{"compound": "Cu2InScO4", "space_group": "P-31m, No. 162", "system": "under uniaxial strain of +3% in the [0001] direction, other dimensions fixed", "method": "DFT (PBE)", "hole mass (harmonic mean over directions) [m_e]": 2.900, "energy relative to the unstrained cell [meV/atom]": 11.39, "uniaxial stress, positive in tension [GPa]": 9.011}
{"compound": "ErFe4Si2", "space_group": "Pnnm, No. 58", "method": "DFT (PBE)", "lattice constant a [Å]": 6.774, "lattice constant b [Å]": 14.54, "lattice constant c [Å]": 3.807}
{"compound": "TiPtS2Se2", "space_group": "P2/m, No. 10", "system": "lattice fixed to that of SnPtS2Se2", "method": "PBE+D3(BJ)", "mean distance to the nearest neighbour [Å]": 2.484, "mean distance from the Ti site to its 6 nearest neighbours [Å]": 2.532}
{"compound": "thorium dodecaboride (ThB12)", "space_group": "Fm-3m, No. 225", "system": "under 10 GPa", "method": "DFT (r2SCAN)", "lattice constant a [Å]": 7.498, "density [g/cm³]": 5.699, "mean distance to the nearest neighbour [Å]": 1.806, "shortest distance from B to its first shell of neighbours [Å]": 1.724, "longest distance from B to its first shell of neighbours [Å]": 1.789, "change in volume [%]": -3.897, "lab value": "ThB12 (UB12 type, Fm-3m): a = 7.612 Å (powder, prepared at 65 kbar, X-ray diffraction)"}
{"compound": "Na6SbBi", "space_group": "P-6m2, No. 187", "method": "DFT (PBE)", "formation energy [eV/atom]": -0.41}
{"compound": "zirconium germanate (ZrGeO4)", "space_group": "Cmmm, No. 65", "method": "rev-vdW-DF2", "theoretical band gap [eV]": 1.38}
{"compound": "Zn5S2SeTe2", "space_group": "I-4m2, No. 119", "method": "PET-OMAD-S (machine-learned potential)", "elastic constant C44 [GPa]": 37.67, "Poisson's ratio (Hill average)": 0.301, "longitudinal speed of sound in a polycrystal [km/s]": 4.347, "transverse speed of sound in a polycrystal [km/s]": 2.320, "elastic Debye temperature [K]": 270.8}
{"compound": "InB3N3P", "space_group": "Pmm2, No. 25", "method": "PBE+D3(BJ)", "volume [Å³/atom]": 12.3}
{"compound": "Fe3Ge", "space_group": "Pm-3m, No. 221", "method": "DFT (r2SCAN)", "density of states within about 0.2 eV of the Fermi level [states/eV per atom]": 0.394, "mean Fermi velocity [10⁵ m/s]": 5.313, "spin polarisation near the Fermi level [%]": 6.45, "largest spin moment on one atom [μB]": 2.711, "lab value": "ordered moment = 2.2 μB (for Fe, magnetization and Mossbauer spectroscopy)"}
{"compound": "NbMnB2", "space_group": "Amm2, No. 38", "system": "ISPIN = 1", "method": "PW91", "remark": "doubtful: it includes the strain energy of another functional's geometry", "energy relative to the ferromagnetic start [meV per Mn atom]": 194.8}
{"compound": "Nb8Ni2SnSi", "space_group": "P422", "system": "+1.5% biaxial strain in the (110) plane", "method": "vdW-DF", "density of states within about 0.4 eV of the Fermi level [states/eV per atom]": 0.924}
{"compound": "Cs2AgLaCl6", "space_group": "Fm-3m, No. 225", "method": "HSE03", "theoretical band gap [eV]": 4.94}